rhombohedral SrCa₃MgIn₃ (R3m), R3m ordering, 25% unlike pairs by SevenNet-0 (machine-learned potential) => V/N 30.4 Å3/atom
orthorhombic Tl₂Ni₃Se₄ (Fmmm), [010]–[100] shear strain: +2.4% by HSE06 hybrid DFT => mean nearest-neighbour (NN) spacing 2.574 Å, smallest first-neighbour distance of thallium 3.465 Å, maximum first-shell bond length around thallium 3.905 Å
orthorhombic MgIr₂Sn₂ (Pmmn) by HSE12s => V/N 18.5 Å3/atom
rhombohedral Sb₄S₃ (R3̄m) by rev-vdW-DF2 => V/N 26.1 Å3/atom
monoclinic C₂As₂F₁₂N₂Te₄ (P2₁/c) by DSH => calculated E_gap 3.24 eV
monoclinic ordered Mg₀.₂Hg₀.₄Zn₀.₄Te (C2) by r2SCAN meta-GGA => V/N 32.3 Å3/atom
tetragonal NbAlMo₆ (P4/mmm), +1.5% (001) biaxial strain by M11-L => calculated E_gap 0.00 eV
tetragonal MoInOF₂ (P4/mmm) by MS0 (remark: doubtful: it includes the strain energy of another functional's geometry) => E_form -1.48 eV/atom
W3Mo2N5 (Cm), -0.5% biaxial strain in the (001) plane by rSCAN => N(E) within ~0.2 eV of EF 0.514 states/eV per atom
monoclinic NbWTi₄Si₂C₈ (Pm) by r2SCAN meta-GGA => E_form -0.15 eV/atom
C14 TiCr₂ by HISS => V/N 12.8 Å3/atom; vs experiment: volume = 14.05 Å³/atom (diffraction)
trigonal CaCd₅As₄ (P3̄m1) by PET-MAD-S 1.6 (machine-learned potential) => single-crystal elastic constant C11 85.59 GPa, single-crystal elastic constant C12 53.13 GPa, single-crystal elastic constant C13 32.40 GPa, single-crystal elastic constant C33 88.25 GPa, single-crystal elastic constant C44 7.17 GPa
tetragonal Hf₂Ti₂MoIr₃ (I4̄m2), +1% biaxial strain in (001), no Poisson relaxation by GGA-PBEsol => E_strain 4.674 meV atom⁻¹, half-trace of the in-plane stress tensor (compression negative) 4.928 GPa
tetragonal ZrNi₂Si₂ (I4/mmm), [100]–[001] shear strain: +4.5% by PBEsol+DMFT => maximum long-time d-shell magnetic moment in the paramagnetic phase 0.056 μB, instantaneous d-shell moment (maximum over sites) 0.966 μB, mass enhancement m*/m 1.142
tetragonal UGeSe (I4/mmm), +1% strain applied along the [001] axis by r2SCAN meta-GGA => N(E) within ~0.2 eV of EF 1.363 states/eV per atom, spin polarization ratio near the Fermi energy 86.40 %, largest atomic spin magnetic moment 2.074 μB; vs experiment: unstrained UGeSe (UGeTe type, I4/mmm): ordered moment = 0.3 μB (for U)
orthorhombic Cd₂BiPO₆ (Cmc2₁) by HSE06 hybrid DFT => CBM effective mass 1.07 m₀